DFT (PBEsol) gives Cd1 Hg2 Te5 Zn2 [Imm2] (uniaxial [100] strain of +2.25%) (remark: without LO-TO splitting) a highest zone-center phonon frequency of 174 cm⁻¹.
DFT (PBE) gives alpha-quartz silicon dioxide a mean electron effective mass of 0.51 electron masses. Measurements on SiO2 (amorphous) find an electron mass of 0.5 m_e (film, tunnelling effective mass, thermally grown thin oxide, Fowler-Nordheim tunnelling).
DFT (PBE) predicts that Co1 Ir1 Ni1 Si6 [I4mm] has a volume of 14 Å³ per atom.
DFT (PBEsol) predicts that Na2SiO3 (disodium metasilicate) [Cmc21] (-1% equibiaxial strain in (010)) (remark: without LO-TO splitting) has a highest zone-center phonon frequency of 1000 cm⁻¹.
PET-MAD-S 1.6 (machine-learned potential) predicts that ordered W0.25Mo0.75N [Imm2] (uniaxial [001] strain of -1.2%) has a volume of 10 Å³ per atom.
PET-OMat-S+D3(BJ) (machine-learned potential) gives In1 Ni2 P1 Ti2 [R3m] a formation energy of -0.5 eV per atom.
DFT-LDA predicts that ordered MnSe0.5Te0.5 [P-6m2] has a lowest optical phonon at the zone centre (negative if imaginary) of 113.8 cm⁻¹.
DFT (PBEsol) gives 2H-carborundum (remark: without LO-TO splitting) a highest zone-center phonon frequency of 826 cm⁻¹. As measured, SiC (3-layer polytype, F-43m) has a highest zone-centre phonon of 795 cm⁻¹ (Raman).
PBE+U predicts that Co2 Cs2 O7 Sc2 [C2/m] has a lattice constant a of 10.80 Å, a lattice constant b of 5.888 Å, a lattice constant c of 9.310 Å and a β of the conventional cell of 98.00 °.
rev-vdW-DF2 predicts that Ge2 Sb1 Sc1 Te5 [P3m1] (-1% equibiaxial strain in (0001)) has an energy relative to the unstrained cell of 1.613 meV/atom and a mean in-plane stress, positive in tension of -0.856 GPa.
DFT (PBEsol) gives Al2 N1 P1 [P3m1] ([0001], [1-100] shear strain component = +4.5%) a lowest optical phonon at the zone centre (negative if imaginary) of 145.1 cm⁻¹.
MACE-MPA-0 (machine-learned potential) gives Co1 Ni2 Pt1 [C2/m] a formation energy of 0.0 eV per atom.
DFT (PBEsol) predicts that an atomically thin sheet of SnSe (tin(II) selenide) has a lowest optical phonon at the zone centre (negative if imaginary) of 28.35 cm⁻¹.
HSE06@PBE predicts that AlN (aluminium nitride) (ε_biax = -1.5% in the (0001) plane, all other strains zero) has a theoretical smallest direct gap of 5.764 eV. Experiment gives unstrained AlN (hexagonal, P63mc) a band gap of 6.28 eV (0 K).
r2SCAN meta-GGA predicts that Al1 La2 O6 Ru1 [P4/mmm] has a density of states within about 0.2 eV of the Fermi level of 0.258 states/eV per atom.
r2SCAN meta-GGA gives FePtNi2 [Cmmm] a density of states within about 0.2 eV of the Fermi level of 0.722 states/eV per atom, a mean Fermi velocity of 3.721 10⁵ m/s, a spin polarisation near the Fermi level of -56.51 % and a largest spin moment on one atom of 3.202 μB.